Simulation summary

Sr₃NiO₄ (space group R3̄c, #167) by DFT-r2SCAN => maximum site-projected spin moment 1.374 Bohr magnetons
MgMnO₃ (space group Cmcm, #63) by vdW-DF2 (remark: not the ground state) => maximum site-projected spin moment 2.467 Bohr magnetons, magnetocrystalline anisotropy energy (positive for an easy axis) 0.001 meV atom⁻¹, volumetric magnetocrystalline anisotropy K_mc (positive for easy axis, negative for easy plane) 0.010 MJ/m³, orbital moment m_orb of the most strongly magnetic element -0.022 Bohr magnetons [observed: MgMnO3 (R-3): ordered moment 2.527 μB (for Mn, 3 K, powder neutron diffraction)]
Rh₂Ni₃ (space group Immm, #71), (001) plane strained biaxially by -0.75% by DFT-PBEsol (remark: doubtful) => maximum site-projected spin moment 0.272 Bohr magnetons
CeGaO₃ (space group R3̄c, #167) by DFT-r2SCAN => maximum site-projected spin moment 0.974 Bohr magnetons